| Formula | Symmetry | System | Functional | Remark | Result | experiment |
|---|---|---|---|---|---|---|
| hexagonal Pt₂Al₃ | P6₃/mmc, no. 194 | at 3 GPa | r2SCAN-L | - | mean atomic volume 16.7 A^3/atom | - |
| BeHgZn3Se5 | Imm2 | - | HSE06 | - | calculated E_g^dir 1.879 eV | - |
| tetragonal La₂FeIn | P4/mmm, no. 123 | - | PBEsol+SOC | - | electronic DOS in a window of about ±0.2 eV centered on the Fermi energy 1.192 states/eV per atom; max. atomic spin moment m_s 1.501 μB; maximum absolute site-resolved orbital moment m_orb 0.059 μB | - |
| Ag2Zn3Ga3 | R32 | - | PBEsol | - | lowest ω_opt(Γ) (< 0 if imaginary) 55.99 cm^-1 | - |
| rhombohedral AgCuF₆ | R3̄, no. 148 | - | r2SCAN | - | mean atomic volume 13.5 A^3/atom | - |
| trigonal Hf₆PtSn | P3̄, no. 147 | under biaxial strain of +4.5% in the (0001) plane, other dimensions fixed | PBEsol | - | calculated electronic band gap 0.00 eV | - |
| rhombohedral PtCo₃Ni | R3m, no. 160 | [010] axis strained uniaxially by +1.5% | HSEsol | - | mean atomic volume 12.3 A^3/atom | - |
| orthorhombic Nb₃W₂Mo₃ | Immm, no. 71 | - | PBEsol | - | lowest ω_opt(Γ) (< 0 if imaginary) 96.72 cm^-1 | - |
| monoclinic CsHTe | P2₁/m, no. 11 | - | HSE06 | - | calculated electronic band gap 3.39 eV | - |
| rhombohedral As₄Te₃ | R3̄m, no. 166 | +0.8% equibiaxial strain in (0001) | PET-OMAD-S (machine-learned potential) | - | strain energy 0.702 meV/atom; average in-plane normal stress (+ tensile, − compressive) 0.576 GPa | - |
| VFeNi4 | Cmmm | - | LDA | - | electronic DOS in a window of about ±0.4 eV centered on the Fermi energy 1.150 states/eV per atom; max. atomic spin moment m_s 1.346 μB | - |
| triclinic C₄H₅BrClN₃ | P1̄, no. 2 | +4.5% equibiaxial strain in (001) | r2SCAN+D3(BJ) | doubtful | average electron effective mass 3.37 m_e | - |
| monoclinic ordered TiSi₁.₂₅Ge₀.₇₅ | Cm, no. 8 | - | r2SCAN | - | density 5.109 g/cm^3; average nearest-neighbor distance ⟨d_NN⟩ 2.531 Å; lattice parameter along the a axis 7.141 Å; b-axis lattice constant 7.195 Å; cell length c 7.182 Å; lattice angle β of the conventional cell 104.4 degrees | - |
| cubic YMnNi₄ | F4̄3m, no. 216 | - | rMS-RPBEl | - | calculated electronic band gap 0.00 eV | - |
| Rh2BiAsS2 | P21 | - | r2SCAN | - | hole effective mass (harmonic mean over directions) 0.400 m_e | - |
| L10 CoPt | P4/mmm, no. 123 | under biaxial strain of -2.25% in the (001) plane, other dimensions fixed | r2SCAN | - | electronic DOS in a window of about ±0.2 eV centered on the Fermi energy 0.694 states/eV per atom; average Fermi velocity 4.894 10⁵ m/s; spin polarization P close to the Fermi level -54.79 %; max. atomic spin moment m_s 2.113 μB; average in-plane normal stress (+ tensile, − compressive) -14.46 GPa | CoPt (P4/mmm): ordered moment 1.7 μB (for Co, on a powder) |
| NiF2 | Pa-3 | on the lattice of PdF2 | evGW0@r2SCAN | - | calculated electronic band gap 6.45 eV | unstrained NiF2 (P42/mnm): band gap 9.0 eV |
| monoclinic Co₃IrNi₂ | P2/m, no. 10 | - | MS1 | - | electronic DOS in a window of about ±0.2 eV centered on the Fermi energy 0.867 states/eV per atom; spin polarization P close to the Fermi level -47.36 %; max. atomic spin moment m_s 1.913 μB | - |
| trigonal KMgBiCl₆ | P312, no. 149 | at 3 GPa | PBEsol | - | mean atomic volume 25.9 A^3/atom | - |
| monoclinic BaAs₃ | P2₁/c, no. 14 | - | r2SCAN | - | first-shell ⟨d⟩ at the As site 2.442 Å | - |
| trigonal Ac₂SiBr₂ | P3̄m1, no. 164 | - | SevenNet-0+D3(BJ) (machine-learned potential) | - | single-crystal elastic constant C11 28.91 GPa; single-crystal elastic constant C12 18.47 GPa; single-crystal elastic constant C13 29.53 GPa; single-crystal elastic constant C33 34.89 GPa; single-crystal elastic constant C44 30.43 GPa | - |
| Ba2ZnF6 | I4/mmm | -3% biaxial strain in the (110) plane, other dimensions held | HSE06+BSE | - | binding energy E_b of the lowest-energy direct exciton 1.455 eV; lowest dipole-allowed exciton energy 7.432 eV; real part of the complex refractive index at 589 nm with excitonic effects 1.641 | - |
| hexagonal ScNi₃Ga₂ | P6₃/mmc, no. 194 | [0001] axis strained uniaxially by -1% | r2SCAN | - | mean atomic volume 13.3 A^3/atom | - |
| rhombohedral Al₆Si₅ | R3̄c, no. 167 | - | PBEsol | - | lowest ω_opt(Γ) (< 0 if imaginary) 59.77 cm^-1 | - |